Simulation summary

In2O3 (R3m)
functional: HSE06@PBE
computed smallest direct gap: 2.425 eV
lab value: In2O3 (Ia-3): optical gap = 3.7 eV

LaBiSc2O6 (I-42m)
functional: PBEsol
computed smallest direct gap: 2.251 eV

In5AlSb6 (P-4m2), at 6 GPa
functional: HSE06@PBE
computed smallest direct gap: 1.189 eV

TiSiO4 (Cmmm), on the lattice of GeSiO4
functional: GW (G0W0 from PBE)
computed smallest direct gap: 2.892 eV

Al4NPAs2 (R3m)
functional: r²SCAN
computed smallest direct gap: 0.212 eV

ordered Mg0.25Cd0.75Te (Cm), -1.2% biaxial strain in the (010) plane
functional: PBE+D3(BJ)
computed smallest direct gap: 1.176 eV

NaLiBa2Sb2 (P-62m), on the lattice of NaLiBa2Bi2
functional: PBEsol
computed smallest direct gap: 0.774 eV

SeF4 (P212121)
functional: HSE06
computed smallest direct gap: 5.561 eV

GeC5 (P3m1), +2.4% biaxial strain in the (0001) plane, other dimensions held
functional: HSE06
computed smallest direct gap: 3.673 eV

InSbSe3, sheet, on the lattice of BiSbSe3
functional: PBE
computed smallest direct gap: 1.184 eV

GaN (P63/mmc), at 10 GPa
functional: GW (G0W0 from PBE)
computed smallest direct gap: 2.981 eV
lab value: GaN (hexagonal, P63mc) at ambient pressure: band gap = 3.45 eV

GeI2, sheet
functional: PBE0@PBE
computed smallest direct gap: 3.980 eV

ordered W0.5Mo0.5SSe (P-6m2), +0.75% uniaxial strain along [1-100]
functional: LDA
computed smallest direct gap: 1.183 eV
lab value: W0.5Mo0.5SSe (alloy, P63/mmc): optical gap = 1.74 eV (nanostructure, UV-Vis absorbance)

ordered HfSnS3.5Se0.5 (Cm), -1% biaxial strain in the (001) plane
functional: HSE06@PBE
computed smallest direct gap: 0.834 eV

Cd4HgSe5 (I-4m2)
functional: r2SCAN+rVV10
computed smallest direct gap: 0.577 eV

Be3HgS2Te2 (R3m)
functional: B3LYP
computed smallest direct gap: 1.991 eV